At the HSEsol level, Co4InNi (space group P-6m2) shows a density of electronic states g(E) within roughly 0.2 eV on either side of the Fermi level of 0.246 states/eV per atom, a spin polarisation of the electronic states near the Fermi level of -15.37 % and a highest spin moment of any atom of 2.238 Bohr magnetons. According to DFT (LDA), HfNbCGe (space group P-3m1) has a density of electronic states g(E) within roughly 0.2 eV on either side of the Fermi level of 0.381 states/eV per atom. According to DFT-r2SCAN, Pt2Au3 (space group R-3m) (at p = 8 GPa) has a density of electronic states g(E) within roughly 0.2 eV on either side of the Fermi level of 0.414 states/eV per atom. According to DFT-r2SCAN, CoPdNi3 (space group Imm2) (+2.4% uniaxial deformation along [001]) has a density of electronic states g(E) within roughly 0.2 eV on either side of the Fermi level of 1.110 states/eV per atom, a spin polarisation of the electronic states near the Fermi level of -74.74 % and a highest spin moment of any atom of 2.028 Bohr magnetons. According to vdW-DF3-opt1, Sc2Rh4ZnAl (space group P4/mmm) has a density of electronic states g(E) within roughly 0.2 eV on either side of the Fermi level of 0.321 states/eV per atom. At the DFT-HSE06 level, NbCu3Al (space group Cmcm) (+1.5% uniaxial strain along [001]) shows a density of electronic states g(E) within roughly 0.2 eV on either side of the Fermi level of 0.325 states/eV per atom. At the DFT-PBEsol level, Ag2TlFeS4 (space group I-4) shows a density of electronic states g(E) within roughly 0.2 eV on either side of the Fermi level of 0.489 states/eV per atom, a spin polarisation of the electronic states near the Fermi level of 11.25 % and a highest spin moment of any atom of 2.977 Bohr magnetons. Measurements on unstrained Ti3Cu4 (I4/mmm) find an ordered moment of 0.17 μB (single crystal, for Ti, 5 K, single-crystal neutron diffraction). At the SOGGA level, Ti3Cu4 (space group I4/mmm) (-2.4% uniaxial strain along [001]) shows a density of electronic states g(E) within roughly 0.2 eV on either side of the Fermi level of 0.552 states/eV per atom, a spin polarisation of the electronic states near the Fermi level of 3.94 % and a highest spin moment of any atom of 0.230 Bohr magnetons.